Calculated properties

At the DFT (PBEsol) level, In2GeTe [I-42d] (-0.8% biaxial strain in the (001) plane) (remark: without LO-TO splitting) shows a highest Γ-point phonon frequency of 241 cm-1.
According to rVV10, CdTlFCl2 [P2_1/m] has a lowest optical phonon frequency at Γ (imaginary shown as negative) of 33.41 cm-1.
At the B1WC level, InPS2Se2 [P1] shows a calculated E_gap of 2.97 eV.
At the DFT-LDA level, Sr3AsBr3 [Pm-3m] shows a harmonic mean of the directional hole effective masses of 0.340 m_0.
According to r2SCAN meta-GGA, ordered FeSn0.5Si1.5 [I4mm] has a cell volume per atom of 14.3 Å3/atom.
At the HSE06+D3(BJ) level, ordered ScSi0.5Ge0.5Te3 [R3] shows a second-order elastic constant C13 of 15.44 GPa, a second-order elastic constant C33 of 44.52 GPa, a second-order elastic constant C44 of 18.65 GPa and a Poisson's ratio νH in the Hill approximation of 0.216.
According to rVV10, zinc metagermanate (ZnGeO3) [Pmma] has an enthalpy of formation of -1.62 eV atom⁻¹.
At the r²SCAN+rVV10 level, Ag3In [P63/mmc] shows a DOS within ~0.2 eV of EF of 0.288 states/eV per atom.
At the HSE06 hybrid DFT level, Ga2GeS [I-42d] shows a calculated lowest direct bandgap of 1.567 eV.
At the DFT (PBEsol) level, Ga2AgNaTe4 [I-4] (-0.75% biaxial strain in the (001) plane) shows an energy difference ΔE with respect to the unstrained lattice of 0.339 meV/atom and a direction-averaged in-plane stress σip (positive for tension) of -0.231 GPa.
At the r2SCAN meta-GGA level, ZrSn2S3Se3 [P3m1] shows a harmonic mean of the directional hole effective masses of 0.289 m_0.
According to HSE06 hybrid DFT, ZnThN2 [Pmmn] has an enthalpy of formation of -0.92 eV atom⁻¹.
At the PET-OMAD-S (machine-learned potential) level, 2H-silicon carbide [P6_3mc] (started as wurtzite) (remark: without LO-TO splitting) shows a highest Γ-point phonon frequency of 839 cm-1. In experiments on SiC (3C (zinc blende), F-43m), the highest zone-centre phonon is 797.5 cm⁻¹ (292 K, FTIR reflectance).
According to r²SCAN+rVV10, 1T-tantalum diselenide [P-3m1] (-2% uniaxial strain along [1-100]) has a cell volume per atom of 21.8 Å3/atom. Measurements on unstrained TaSe2 (P63/mmc) find a volume of 21.75 Å³/atom (diffraction).
According to LDA+SOC, AgTi [Pmma] has a net magnetic moment μ of 0.24 μB/atom.
According to HSE06 hybrid DFT, Ga4CuPt [P4/mmm] has a DOS within ~0.2 eV of EF of 0.279 states/eV per atom.
At the SevenNet-0 (machine-learned potential) level, YSc3Pd4 [P4/mmm] shows a second-order elastic constant C44 of 16.51 GPa, a Poisson's ratio νH in the Hill approximation of 0.438, a longitudinal sound velocity vl (polycrystalline) of 4.157 km/s, a polycrystalline shear wave velocity of 1.384 km/s and an elastic-constant Debye temperature TD of 174.9 K.
According to PET-MAD-S 1.6 (machine-learned potential), ordered In0.6Ga0.4N [Imm2] has a cell volume per atom of 13.8 Å3/atom.
At the B1WC level, AgLiSe [Cmme] shows a calculated E_gap of 2.61 eV.
At the DFT-LDA level, AlInTiY [P4mm] (remark: not the ground state) shows a net magnetic moment μ of 0.10 μB/atom.
According to r2SCAN meta-GGA, zinc-blende ZnSe [F-43m] (+3% uniaxial strain along [111]) has an energy difference ΔE with respect to the unstrained lattice of 6.313 meV/atom and a uniaxial stress (tension positive) of 3.103 GPa.
At the PET-OMat-S (machine-learned potential) level, CdBeSi2P4 [I-4] shows an incompressibility of 82 GPa.
According to DFT (PBEsol), PtCuCo2W2Ti2 [Fmmm] has an incompressibility of 239 GPa.
At the r²SCAN+D3(BJ) level, Zn3BeTe4 [P-4m2] shows a calculated lowest direct bandgap of 2.286 eV.